When RbAgBi2O4 (C2) (on the lattice of RbKBi2O4) is calculated with HSE06@PBE, the computed band gap is 2.40 eV.
When C3 Hf4 N4 Zr3 (I4mm) (-1% uniaxial strain along [100]) is calculated with DFT (PBE), the computed band gap is 0.00 eV.
When HfS0.4Se1.6 (alloy, CdI2-type layered hexagonal, P-3m1) is measured, the band gap is 1.35 eV (300 K, optical absorption). We ran HSE06@PBE on Hf5 S2 Se8 (P-3m1) (P-3m1 order with 10% unlike pairs) and found that its computed band gap is 1.01 eV.
We ran r2SCAN meta-GGA on Mg1 Se2 Zn1 (R-3m) and found that its computed band gap is 0.87 eV.
Measurements on IrO2 (rutile, P42/mnm) find a band gap of 0 eV (metallic, no gap). When iridium oxide (IrO2) (Pa-3) is calculated with PBE+SOC, the computed band gap is 0.00 eV.
In experiments on KF (Fm-3m), the band gap is 10.7 eV (rocksalt). We ran GW (G₀W₀@PBE) on B1 potassium fluoride and found that its computed band gap is 10.27 eV.
In experiments on B2 Mg1 O6 Sr2 (C2/m), the optical gap is 7.21 eV (single crystal, UV cut-off edge in transmission). We ran HSE06+D3(BJ) on B2 Mg1 O6 Sr2 (C2/m) and found that its computed band gap is 6.57 eV.
When CoNiSi4 (R-3m) (+4.5% uniaxial strain along [0001], other dimensions held) is calculated with DFT-LDA, the computed band gap is 0.00 eV.
When Al1 As3 Ga2 (P3m1) is calculated with DFT (PBEsol), the computed band gap is 0.71 eV.
We ran HSE06@PBE on Br1 Cl1 Cs2 (C2/m) (-0.8% biaxial strain in the (001) plane) and found that its computed band gap is 5.55 eV.
As measured, unstrained MoN (P63mc) has a band gap of 0 eV (a metal, no gap). When MoN (P63/mmc) (-4.5% uniaxial strain along [0001]) is calculated with DFT-LDA, the computed band gap is 0.00 eV.
When Ge1 Se2 Sn1 (Pmn21) is calculated with HSE06 hybrid DFT, the computed band gap is 0.84 eV.